{"compound": "Zn₄CdMgSe₂Te₄", "space_group": "C222", "method": "PBEsol", "formation energy [eV/atom]": -0.52}
{"compound": "Pt2Al3", "space_group": "P-3m1", "experiment": "formation enthalpy -475 kJ/mol, or -0.9846 eV/atom (quoted from the de Boer and Pretorius compilations)", "method": "r2SCAN", "formation energy [eV/atom]": -1.10}
{"compound": "VFeO₄", "space_group": "F222", "experiment": "VFeO4 (P-1): formation enthalpy -277.72 kcal/mol (298 K)", "method": "r2SCAN", "formation energy [eV/atom]": -2.06}
{"compound": "AuSr₂As", "space_group": "Fm3̄m", "method": "MACE-MPA-0 (machine-learned potential)", "formation energy [eV/atom]": -0.96}
{"compound": "Ba₃SiSe₂S₂O", "space_group": "Cm", "method": "LDA", "formation energy [eV/atom]": -2.08}
{"compound": "YSc2Ga3N6", "space_group": "P-3m1", "method": "rMS-RPBEl", "formation energy [eV/atom]": -0.73}
{"compound": "V2Mo", "space_group": "I4/mmm", "method": "r2SCAN", "formation energy [eV/atom]": -0.09}
{"compound": "In₃Al₃Co₄Mn₂", "space_group": "I4/mmm", "method": "LDA", "remark": "doubtful: it includes the strain energy of another functional's geometry", "formation energy [eV/atom]": -0.05}